Computed values

When monoclinic AuAgSn2 [P2_1/m] is calculated with BEEF-vdW, the DOS within ~0.2 eV of E_F is 0.407 states/eV per atom.

When tetragonal TaMo2CrN2 [P4mm] is calculated with r2SCAN+rVV10, the DOS within ~0.4 eV of E_F is 0.367 states/eV per atom, the spin polarisation near the Fermi level is 18.12 % and the maximum site-projected spin moment is 2.362 μ_B.

When Pb6S4SeTe [Cm] is calculated with HSE06, the calculated max. energy gap near E_F is 1.351 eV and the calculated energy gap between occupied and unoccupied states is 1.351 eV.

We ran evGW@r2SCAN on orthorhombic Sc5In2AlN8 [C222] and found that its calculated max. energy gap near E_F is 1.957 eV and its calculated energy gap between occupied and unoccupied states is 1.957 eV.

We ran r2SCAN on the point defect Ru_{Co} (next to 4 Co, 2 Ir and 6 Ni) in orthorhombic IrCo6Ni5 [Cmmm] (sublattice concentration 1/18) and found that its energy of substitution is 0.50 eV.

We ran r2SCAN-L on Si substituting for Al (site 3 of 3) in In2Al5Sb7 [I-4m2] (1 in 10) (remark: doubtful: it includes the strain energy of another functional's geometry) and found that its energy of substitution is 1.78 eV.

When the (010) surface plane of monoclinic MnBSi [P2_1/m] (film thickness 7.1 Å) is calculated with LDA, the magnetic moment per atom is 0.12 μB per atom.

When a sheet of Hf2ZrS3Se3 [P31m] (2 layers) is calculated with r2SCAN+D3(BJ), the cleavage energy E_cl is 0.35 J/m².

When TaAs [I41md] is calculated with optB86b-vdW, the calculated energy gap between occupied and unoccupied states is 0.000 eV.

When the (110) surface plane of monoclinic Cs2TaBr2I4 [C2/m] (film thickness 6.4 Å) is calculated with r2SCAN (remark: doubtful: it includes the strain energy of another functional's geometry), the surface energy is 0.07 J/m².

When the point defect v_{Br}^{0} in triclinic CuFeCl3Br [P1] (24-atom supercell) is calculated with PBEsol (remark: doubtful), the net spin magnetization integrated over the cell is 0.111 μ_B and the maximum site-projected spin moment is 3.516 μ_B.

We ran ωB97X on the point defect Pd_{Ge} in orthorhombic CuGeO3 [Pmma] (doped with 25% palladium) (remark: not the ground state; doubtful: the moment doesn't fit the electron count, so bands are partly filled on this k-mesh) and found that its calculated max. energy gap near E_F is 1.498 eV, its calculated energy gap between occupied and unoccupied states is 0.000 eV, its net spin magnetization integrated over the cell is 1 μ_B and its maximum site-projected spin moment is 0.766 μ_B. Experiment gives undoped CuGeO3 (orthorhombic chain germanate, Pmma) a band gap of 3.5 eV (optical absorption).